Simulation summary

Ga$_{6}$P$_{3}$Sb$_{2}$As (space group Cm, no. 8) / PET-MAD-S 1.6 (machine-learned potential) / mean atomic volume: 23.3 A^3/atom
cubic Laves phase TaCr$_{2}$, uniaxial strain ε = -1% along [111] / DFT-PBEsol / mean atomic volume: 13.4 A^3/atom [measured: unstrained TaCr2 (P63/mmc): volume 14.11 Å³/atom (diffraction)]
KNa2LaI6 (space group R3), +1.5% biaxial strain in the (0001) plane / DFT-PBEsol / mean atomic volume: 42.6 A^3/atom
perovskite Sc$_{3}$AlN / DFT (LDA) / mean atomic volume: 16.2 A^3/atom
ScTiCu4GaAl (space group P4/mmm) / DFT (r2SCAN) / mean atomic volume: 13.9 A^3/atom
NbRhGe (space group F$\bar{4}$3m, no. 216), uniaxial strain ε = +0.5% along [110] / DFT-PBEsol / mean atomic volume: 17.2 A^3/atom
InAl$_{4}$As$_{2}$Sb$_{3}$ (space group Cm, no. 8) / LC-ωPBE / mean atomic volume: 26.4 A^3/atom
GaPbIO$_{6}$ (space group P312, no. 149), (0001) in-plane biaxial strain of +1% / DFT-PBEsol / mean atomic volume: 14.0 A^3/atom
YPt$_{2}$NiB (space group P4/mmm, no. 123) / DFT-PBEsol / mean atomic volume: 14.7 A^3/atom
FrInO$_{2}$ (space group I$\bar{4}$2d, no. 122), uniaxial strain ε = -1% along [100] / DFT-PBEsol / mean atomic volume: 21.3 A^3/atom
Sr2AlAsO6 (space group Fm-3m) / MACE-MPA-0 (machine-learned potential) / mean atomic volume: 11.1 A^3/atom
YScSi (space group P4/nmm, no. 129) / hybrid DFT (HSE06) / mean atomic volume: 22.8 A^3/atom
HfZr3Ta2N6 (space group C2) / DFT (r2SCAN) / mean atomic volume: 11.5 A^3/atom
As$_{4}$O$_{2}$S$_{2}$TeSe (space group Cm, no. 8) / HSE06+D3(BJ) / mean atomic volume: 19.6 A^3/atom
KTaO$_{3}$ (space group Cmmm, no. 65) / DFT-PBEsol / mean atomic volume: 13.3 A^3/atom [measured: KTaO3 (Pm-3m): volume 12.69 Å³/atom (298 K, diffraction)]
low-pressure Mg$_{3}$BN$_{3}$, (0001) in-plane biaxial strain of -0.75% / PET-MAD-S 1.6 (machine-learned potential) / mean atomic volume: 12.2 A^3/atom [measured: unstrained Mg3BN3 (P63/mmc): volume 12.46 Å³/atom (diffraction)]
MgHgZn$_{2}$Se$_{4}$ (space group P$\bar{4}$m2, no. 115), (001) in-plane biaxial strain of -4.5% / r2SCAN+SOC / mean atomic volume: 24.2 A^3/atom
Zr2CO (space group R-3m) / HISS+SOC / mean atomic volume: 12.4 A^3/atom
Pt$_{2}$CuAl$_{3}$ (space group P$\bar{3}$m1, no. 164) / DFT-PBEsol / mean atomic volume: 13.9 A^3/atom
InAl$_{3}$P$_{3}$Sb (space group R3m, no. 160) / DFT-PBEsol / mean atomic volume: 23.7 A^3/atom
Ru$_{4}$Cu$_{3}$NiP$_{4}$ (space group P$\bar{4}$3m, no. 215) / SevenNet-0 (machine-learned potential) / mean atomic volume: 13.6 A^3/atom
Cd$_{6}$MgTe$_{7}$ (space group R3m, no. 160) / SOGGA11 / mean atomic volume: 38.2 A^3/atom
antifluorite Mg$_{2}$C / MS2 / mean atomic volume: 13.2 A^3/atom
Sc$_{2}$AlO (space group P6$_{3}$/mmc, no. 194) / r2SCAN+rVV10 / mean atomic volume: 15.6 A^3/atom